First-principles data

1. orthorhombic Al3Ta2 (Cmcm): DFT-r2SCAN length of lattice vector a 2.814 Å, b 25.90 Å, c-axis lattice parameter 4.458 Å, ρ 9.055 g/cm³, mean nearest-neighbour (NN) spacing 2.647 Å, shortest Ta–neighbor distance in the first coordination shell 2.730 Å
2. CsLaTi2O6 (P4/mmm): DFT-r2SCAN (remark: doubtful) orientationally averaged effective hole mass (harmonic average) 1.697 m_0
3. CoPd6Al (P4/mmm): PET-OMat-S (machine-learned potential) (remark: not the ground state) VRH shear modulus G 54.14 GPa, E_Hill 145.8 GPa, elastic stiffness constant C11 198.7 GPa, elastic stiffness constant C12 134.4 GPa, elastic stiffness constant C13 141.7 GPa, elastic stiffness constant C33 197.2 GPa
4. rhombohedral LiH3N3C3S3Cl (R3m): DFT-r2SCAN cell volume per atom 16.3 Å^3/atom
5. tetragonal Cu6MnTa (P4/mmm), keeping the TaMnNi6 lattice: DFT-PBEsol density of electronic states g(E) within roughly 0.2 eV on either side of the Fermi level 1.003 states/eV per atom, spin polarization near the Fermi level -34.48 %, largest local spin magnetic moment μ_spin 3.387 Bohr magnetons, M_orb for the most magnetic atomic species 0.012 Bohr magnetons
6. orthorhombic NbAs (Pnma): PET-OMAD-S (machine-learned potential) cell volume per atom 17.5 Å^3/atom; vs experiment: NbAs (I41md): volume = 17.39 Å³/atom (diffraction)
7. rhombohedral TiNBr (R-3m), +1.5% biaxial (0001) strain at constant perpendicular cell length: rev-vdW-DF2 computed E_gap 0.61 eV
8. Ta3WB3 (R3m), +0.75% uniaxial strain along [0001]: DFT-r2SCAN density of electronic states g(E) within roughly 0.2 eV on either side of the Fermi level 0.388 states/eV per atom, energy relative to the unstrained structure 0.607 meV/atom, uniaxial normal stress (compression negative) 2.196 GPa
9. tetragonal Au3Sc2Y (P4/mmm): DFT-r2SCAN density of electronic states g(E) within roughly 0.2 eV on either side of the Fermi level 0.613 states/eV per atom
10. Rb4MoS4 (P-43m), +2.4% shear strain between [110] and [001]: DFT-r2SCAN computed E_gap 0.81 eV
11. monoclinic B2S2O9 (C2), ε_biax = +1.5% in the (001) plane: r2SCAN+D3(BJ) cell volume per atom 10.7 Å^3/atom
12. monoclinic PtVTiS6 (Cm), ε_biax = -1% in the (010) plane: rev-vdW-DF2 largest local spin magnetic moment μ_spin 0.923 Bohr magnetons, energy relative to the unstrained structure 1.375 meV/atom, half-trace of the in-plane stress tensor (compression negative) -1.047 GPa
13. Nb2Co5NiAl4 (I4/mmm): DFT-PBEsol density of electronic states g(E) within roughly 0.4 eV on either side of the Fermi level 0.590 states/eV per atom, VRH shear modulus G 106.7 GPa, E_Hill 272.2 GPa, elastic stiffness constant C11 330.0 GPa, elastic stiffness constant C12 123.0 GPa, elastic stiffness constant C13 150.9 GPa
14. orthorhombic AgAsF4 (Pmn21), keeping the AgSbF4 lattice: AM05 electron effective mass 0.75 m_0
15. monoclinic Pd2TiZrSi4 (Pm), ε_biax = +1.5% in the (001) plane: r2SCAN+rVV10 density of electronic states g(E) within roughly 0.2 eV on either side of the Fermi level 0.372 states/eV per atom
16. orthorhombic CdAu6Sb (Pmm2): DFT-PBEsol lowest ω_opt(Γ) (< 0 if imaginary) 42.37 cm-1
17. monoclinic Ag3P11 (Cm): DFT-r2SCAN length of lattice vector a 13.03 Å, b 7.574 Å, c-axis lattice parameter 6.625 Å, ρ 3.856 g/cm³, mean nearest-neighbour (NN) spacing 2.252 Å, interaxial angle β in the conventional cell 118.9 deg; vs experiment: density = 3.88 g/cm³ (monoclinic, X-ray density, X-ray diffraction)
18. orthorhombic Al2Mn3B2 (Cmmm), antiferromagnetic order between adjacent (100) planes: DFT-r2SCAN total magnetic moment per atom 0.00 μB per atom
19. monoclinic ZnCdSSe (P2/m): DFT-HSE06 (remark: doubtful: it includes the strain energy of another functional's geometry) ΔHf -0.56 eV/atom
20. trigonal RuSrTeO6 (P312): PBEsol+DMFT computed E_gap 0.49 eV
21. orthorhombic Pb4BaTe5 (Immm): DFT-HSE06 ΔHf -0.77 eV/atom
22. body-centered cubic Ti: PBEsol+SOC density of electronic states g(E) within roughly 0.2 eV on either side of the Fermi level 2.300 states/eV per atom, mean Fermi speed 2.965 10⁵ m/s
23. AlMnNi2C (P4/mmm): DFT-PBEsol density of electronic states g(E) within roughly 0.2 eV on either side of the Fermi level 0.334 states/eV per atom, spin polarization near the Fermi level -0.82 %, VRH shear modulus G 121.2 GPa, E_Hill 310.4 GPa, elastic stiffness constant C11 448.6 GPa, elastic stiffness constant C12 124.3 GPa
24. rhombohedral SnNBr (R-3m): SCAN+rVV10 cell volume per atom 18.9 Å^3/atom
25. cubic Ir2Ti (Fd-3m): DFT-PBEsol transverse wave speed cT in a polycrystalline solid 2.921 km s⁻¹, Debye temperature from elastic wave velocities 388.9 K
26. tetragonal In2CdGeAs4 (I-42m): DFT-r2SCAN cell volume per atom 26.9 Å^3/atom
27. tetragonal SnBa5 (P4/mmm), keeping the Ba5Ga lattice: optPBE-vdW computed E_gap 0.00 eV
28. tetragonal Pb2RbCsBr6 (P4/mmm): revTPSS orientationally averaged effective hole mass (harmonic average) 0.171 m_0
29. MgHg5Se6 (R32): DFT-r2SCAN cell volume per atom 29.0 Å^3/atom
30. RuPt2AgIr4 (R-3m): DFT-r2SCAN density of electronic states g(E) within roughly 0.2 eV on either side of the Fermi level 0.885 states/eV per atom, spin polarization near the Fermi level 4.18 %, largest local spin magnetic moment μ_spin 1.712 Bohr magnetons
31. orthorhombic TiLa3O4Cl5 (Pnma), ε_biax = -2% in the (100) plane: DFT-PBEsol orientationally averaged effective hole mass (harmonic average) 0.876 m_0, energy relative to the unstrained structure 6.448 meV/atom, half-trace of the in-plane stress tensor (compression negative) -2.842 GPa
32. rhombohedral SbBS (R-3m), keeping the SbBSe lattice: DFT (LDA) density of electronic states g(E) within roughly 0.2 eV on either side of the Fermi level 0.148 states/eV per atom